C5H5BrCuN3O2 (P21/c): calculated and measured properties

Volume
- calculated, r²SCAN+rVV10: 11.01 Å³/atom
- experiment: 11.58 Å³/atom (100 K, diffraction)